## orthorhombic ScGaAlN3 in Imm2, orthorhombic, neutral N monovacancy (site 2 of 3), periodic cell with 30 atoms
PBE results
average outward breathing displacement of the defect's nearest neighbours: 0.014 Å
maximum host-atom displacement: 0.157 Å

## trigonal InAl5N6 in P3m1, trigonal, Ge substitutional on In, 1/4 substitution
PBEsol results
lattice parameter a: 3.149 Å
lattice parameter c: 15.53 Å
average distance from the dopant site to its 4 nearest neighbors: 1.877 Å
relative change in volume per atom: -1.256 %

## Ti2SiGe in C2/m, Sb substituting for Si, 1 in 7
r2SCAN results
lattice parameter a: 5.853 Å
unit-cell edge length b: 7.522 Å
lattice parameter c: 2.930 Å
average distance from the dopant site to its 12 nearest neighbors: 2.949 Å
relative change in volume per atom: 3.217 %

## 3R-MoS2 in R3m, sheet, 1 layer
HSE06@PBE results
electron affinity (EA): 3.7 eV
measured: MoS2 (P63/mmc): electron affinity 4 eV

## orthorhombic aluminium hydride in Pnnm, orthorhombic, (010) surface, 7.3 Å thick film
HSE06+D3(BJ) results
remark: doubtful: the cells may differ in a second way, such as a distortion that only some of them made, so their differences needn't come from the stated change
electron affinity (EA): 4.0 eV

## tetragonal Nb5CN4 in I4/m, tetragonal, (110) surface, 4.9 Å thick film
PBEsol results
density of states N(E) averaged over approximately EF ± 0.2 eV: 0.497 states/eV per atom

## orthorhombic Ti2SiGeO8 in Immm, orthorhombic
WC results
V/N: 10 Å^3/atom

## tetragonal iron trigallide in P42/mnm, tetragonal, (100) surface, 12.4 Å thick film
vdW-DF-cx results
remark: doubtful: it includes the strain energy of another functional's geometry
surface energy: 2.1 J/m^2

## BN in P-6m2, sheet, 2 layers
GLLB-SC results
theoretical band-gap energy: 7.5 eV
measured: BN (P-6m2): optical gap 5.83 eV (film, 1 layer, UV-vis absorption)

## CdI2-type tin(IV) selenide, two-dimensional (2D) nanosheet, 1 monolayer
r²SCAN+D3(BJ) results
mean nearest-neighbour (NN) spacing: 2.712 Å
vertical distance between the top and bottom atoms: 3.155 Å
lattice parameter a: 3.820 Å

## tetragonal NbRu3 in P4/mmm, tetragonal, Cu substitutional on Ru (site 2 of 2), 4.17% Cu-doped, under -1.6% (001) epitaxial strain
PBEsol results
lattice parameter a: 3.788 Å
lattice parameter c: 3.908 Å
average distance from the dopant site to its 12 nearest neighbors: 2.705 Å
relative change in volume per atom: -0.351 %

## Ca2CuO2Br2, two-dimensional (2D) nanosheet
optB88-vdW results
work function: 5.5 eV

## monoclinic KAgSiO3 in C2/c, monoclinic
PBEsol results
V/N: 14 Å^3/atom

## orthorhombic manganese selenate in Cmcm, orthorhombic
PBEsol results
remark: not the ground state
largest local magnetic moment (spin contribution): 3.991 Bohr magnetons
measured: ordered moment 4.76 μB (α, NiSO4 type, for Mn, 5 K, neutron diffraction)

## ferroelectric LiNbO3 in R3c, (11-20) surface, 5.2 Å film
HSE06@PBE results
theoretical band-gap energy: 5.4 eV
measured: bulk LiNbO3 (trigonal, R3c): band gap 4.2 eV (single crystal)

## 4H-silicon
MEAM (force field) results
V/N: 20 Å^3/atom
measured: Si (Fd-3m): volume 20.02 Å³/atom (298 K, diffraction)